{"formula": "monoclinic CoNi3Si4", "sg": "P21/m, #11", "xc": "r²SCAN", "net spin moment [μB per atom]": 0.00}
{"formula": "Zn4TeSe3", "sg": "R3m", "xc": "r²SCAN", "net spin moment [μB per atom]": 0.00}
{"formula": "pyrochlore Gd2Mo2O7", "xc": "r²SCAN", "remark": "the magnetic order is undecided", "net spin moment [μB per atom]": 1.64, "measured": "saturation moment per atom = 1.436 μB (cubic pyrochlore, powder, 2.5 K, magnetisation)"}
{"formula": "rock-salt sodium hydride", "xc": "r2SCANh", "net spin moment [μB per atom]": 0.00}
{"formula": "tetragonal HfNbO4", "sg": "I41md, #109", "xc": "r²SCAN", "net spin moment [μB per atom]": 0.00}
{"formula": "monoclinic PbTi3O7", "sg": "P21/m, #11", "xc": "HSE06", "net spin moment [μB per atom]": 0.00}
{"formula": "rhombohedral thallium hexafluoroaluminate", "sg": "R-3, #148", "xc": "r²SCAN", "net spin moment [μB per atom]": 0.00}
{"formula": "orthorhombic ScHBr2", "sg": "Immm, #71", "xc": "r²SCAN", "net spin moment [μB per atom]": 0.00}
{"formula": "tetragonal W3Fe", "sg": "P4/mmm, #123", "xc": "r²SCAN", "remark": "the magnetic order is undecided", "net spin moment [μB per atom]": 0.67}
{"formula": "orthorhombic Ti10Ga3Sb3", "sg": "Fmm2, #42", "xc": "r²SCAN", "net spin moment [μB per atom]": 0.00}
{"formula": "monoclinic HfV3O9", "sg": "Cc, #9", "xc": "HSE06", "remark": "the magnetic order is undecided", "net spin moment [μB per atom]": 0.08}
{"formula": "CdIn2SiAs4", "sg": "I-42m", "xc": "r²SCAN", "net spin moment [μB per atom]": 0.00}
{"formula": "cubic ScAg2In", "sg": "Fm-3m, #225", "xc": "r2SCAN+rVV10", "net spin moment [μB per atom]": 0.00}
{"formula": "tetragonal Tb2NiGa4Ge2", "sg": "I4/mmm, #139", "xc": "r²SCAN", "remark": "4f moments left out", "net spin moment [μB per atom]": 0.00}
{"formula": "Be2SnGeAs4", "sg": "I-4", "xc": "HSE06", "net spin moment [μB per atom]": 0.00}
{"formula": "orthorhombic Fe3Al2Sn4", "sg": "Cmcm, #63", "xc": "r²SCAN", "net spin moment [μB per atom]": 0.00}